First-principles data

- monoclinic ruthenium iron selenide (RuFeSe4) (P2/m): MACE-MPA-0 (machine-learned potential) (remark: without LO-TO splitting) highest-frequency Γ mode without LO–TO splitting 233 1/cm
- rutile ZnF2, +3% [001] uniaxial strain, lateral dimensions fixed: PBE (remark: without LO-TO splitting) highest-frequency Γ mode without LO–TO splitting 465 1/cm; vs expt.: unstrained ZnF2 (rutile, P42/mnm): highest zone-centre phonon 522 cm⁻¹ (B2g Raman)
- trigonal Ta3B2Si (P-3m1): PET-OMAD-S (machine-learned potential) (remark: without LO-TO splitting) highest-frequency Γ mode without LO–TO splitting 657 1/cm
- half-Heusler LuNiBi, biaxially strained by -1.5% in the (001) plane, cell otherwise fixed: PBE (remark: without LO-TO splitting) highest-frequency Γ mode without LO–TO splitting 181 1/cm
- β-cristobalite SiO2 (Fd-3m), (111) biaxial strain, ε = -1%: PBEsol (remark: without LO-TO splitting) highest-frequency Γ mode without LO–TO splitting 1209 1/cm; vs expt.: unstrained SiO2 (rutile (stishovite), P42/mnm): highest zone-centre phonon 967 cm⁻¹ (Raman scattering)
- hexagonal ordered InTe0.5Se0.5 (P63mc): PET-OMAD-S+D3(BJ) (machine-learned potential) (remark: without LO-TO splitting) highest-frequency Γ mode without LO–TO splitting 216 1/cm
- B2 CsCl, (001) biaxial strain, ε = +1%: PET-OMat-S (machine-learned potential) (remark: without LO-TO splitting) highest-frequency Γ mode without LO–TO splitting 70 1/cm; vs expt.: CsCl (Pm-3m): highest zone-centre phonon 101 cm⁻¹ (film, far-infrared transmission)
- Ta3VO10 (P-4): PET-MAD-S 1.6 (machine-learned potential) (remark: without LO-TO splitting) highest-frequency Γ mode without LO–TO splitting 1012 1/cm
- trigonal ordered Hg0.5Zn0.5S (P3m1), -0.8% [0001] uniaxial strain: PET-MAD-S 1.6 (machine-learned potential) (remark: without LO-TO splitting) highest-frequency Γ mode without LO–TO splitting 326 1/cm
- orthorhombic ordered Mg0.5Zn0.5Cl2 (Cmmm): SevenNet-0 (machine-learned potential) (remark: without LO-TO splitting) highest-frequency Γ mode without LO–TO splitting 299 1/cm
- Hg4S2SeTe (P3m1): LDA (remark: without LO-TO splitting) highest-frequency Γ mode without LO–TO splitting 265 1/cm
- HfS2, sheet: PET-MAD-S 1.6 (machine-learned potential) (remark: without LO-TO splitting) highest-frequency Γ mode without LO–TO splitting 316 1/cm
- Zr4CoNi3Si4 (Pm): MACE-MPA-0 (machine-learned potential) (remark: without LO-TO splitting) highest-frequency Γ mode without LO–TO splitting 375 1/cm
- 2H-SnS2 (P-3m1), biaxially strained by +1% in the (0001) plane, cell otherwise fixed: MACE-MPA-0+D3(BJ) (machine-learned potential) (remark: without LO-TO splitting) highest-frequency Γ mode without LO–TO splitting 313 1/cm; vs expt.: unstrained SnS2 (P-3m1): highest zone-centre phonon 339 cm⁻¹ (single crystal, room-temperature far-infrared reflectivity)
- tetragonal cadmium tin oxide (CdSnO2) (P4mm), at 2 gigapascals: rev-vdW-DF2 (remark: without LO-TO splitting) highest-frequency Γ mode without LO–TO splitting 466 1/cm
- hexagonal-diamond Ge (P63/mmc), (0001) biaxial strain, ε = -1.2%: PBE (remark: without LO-TO splitting) highest-frequency Γ mode without LO–TO splitting 286 1/cm; vs expt.: unstrained Ge (4-layer polytype, P63/mmc): highest zone-centre phonon 299 cm⁻¹ (powder, Raman)
- fluorite CaF2, (111) biaxial strain, ε = -1%: r2SCAN (remark: without LO-TO splitting) highest-frequency Γ mode without LO–TO splitting 333 1/cm; vs expt.: unstrained CaF2 (fluorite, Fm-3m): highest zone-centre phonon 323 cm⁻¹ (single crystal, 300 K, Raman spectroscopy)
- CaF2-type CoSi2, (001) biaxial strain, ε = -0.8%: GFN1-xTB (tight binding) (remark: without LO-TO splitting) highest-frequency Γ mode without LO–TO splitting 344 1/cm
- Mg3STe2 (P3m1): PBEsol (remark: without LO-TO splitting) highest-frequency Γ mode without LO–TO splitting 354 1/cm
- tetragonal ordered Si0.75Sn0.25 (P-4m2), (001) biaxial strain, ε = +1.6%: r2SCAN (remark: without LO-TO splitting) highest-frequency Γ mode without LO–TO splitting 444 1/cm
- NiSi2 (Fm-3m): PET-OMat-S (machine-learned potential) (remark: without LO-TO splitting) highest-frequency Γ mode without LO–TO splitting 300 1/cm
- tetragonal barium calcium titanium oxide (BaCaTi2O6) (P4mm), using the BaSrTi2O6 cell parameters: PBEsol (remark: without LO-TO splitting) highest-frequency Γ mode without LO–TO splitting 803 1/cm
- orthorhombic ordered Cd0.8Zn0.2Se (Imm2): Stillinger-Weber (force field) (remark: without LO-TO splitting) highest-frequency Γ mode without LO–TO splitting 307 1/cm
- W3Mo5 (C2): PET-OMAD-S (machine-learned potential) (remark: without LO-TO splitting) highest-frequency Γ mode without LO–TO splitting 251 1/cm
- YH2 (Fm-3m), on the lattice of LaH2: PET-OMAD-S (machine-learned potential) (remark: without LO-TO splitting) highest-frequency Γ mode without LO–TO splitting 847 1/cm
- monoclinic SnGeS2Se2 (Pm), +1.6% [001] uniaxial strain: LDA (remark: without LO-TO splitting) highest-frequency Γ mode without LO–TO splitting 328 1/cm
- Cd7S2Se5 (R-3m): MACE-MPA-0 (machine-learned potential) (remark: without LO-TO splitting) highest-frequency Γ mode without LO–TO splitting 220 1/cm
- orthorhombic ordered Si0.5Ge0.5 (Pmm2), (001) biaxial strain, ε = +2.4%: PBE (remark: without LO-TO splitting) highest-frequency Γ mode without LO–TO splitting 440 1/cm; vs expt.: Si0.5Ge0.5 (diamond-type random alloy, Fd-3m): highest zone-centre phonon 490 cm⁻¹ (film, 300 K, Raman scattering)
- antifluorite Mg2C, -1.2% [001] uniaxial strain: PBEsol (remark: without LO-TO splitting) highest-frequency Γ mode without LO–TO splitting 416 1/cm
- tetragonal Al3NP2 (I-4m2): PW91 (remark: without LO-TO splitting) highest-frequency Γ mode without LO–TO splitting 523 1/cm
- Pb2Hg6SeSTe6 (R3m): PET-OMat-S (machine-learned potential) (remark: without LO-TO splitting) highest-frequency Γ mode without LO–TO splitting 204 1/cm
- tetragonal HfSiO4 (P-4m2): PBEsol (remark: without LO-TO splitting) highest-frequency Γ mode without LO–TO splitting 779 1/cm; vs expt.: HfSiO4 (I41/amd): highest zone-centre phonon 1022 cm⁻¹ (powder, Raman spectroscopy)